α-Cd3P2 (P42/nmc)
functional: r²SCAN
V/N: 24 Å³ per atom
experiment: Cd3P2 (Pn-3m): volume = 22.25 Å³/atom (diffraction)